{"compound": "SnSSe", "space_group": "P3m1", "method": "HSE06@PBE", "calculated width of the largest electronic gap close to EF [eV]": 1.209, "calculated ε(lowest unoccupied) − ε(highest occupied) [eV]": 1.209, "lab value": "SnSSe (alloy, P-3m1): band gap = 1.59 eV (nanostructure, diffuse reflectance)"}
{"compound": "Si", "space_group": "C2/m", "system": "neutral single vacancy (VSi) (site 3 of 4), 48 atoms per supercell", "method": "HSE06 hybrid DFT", "remark": "doubtful: the step to a band edge, which was taken from another method's bands, may not hold here", "calculated width of the largest electronic gap close to EF [eV]": 0.338, "calculated ε(lowest unoccupied) − ε(highest occupied) [eV]": 0.000, "lab value": "undoped Si (α): band gap = 1.1 eV"}